1. cubic SrGeO3 (space group Pm-3m, #221): rVV10 compression modulus 153 GPa; vs measured: bulk modulus = 194 GPa (powder X-ray diffraction in a diamond anvil cell)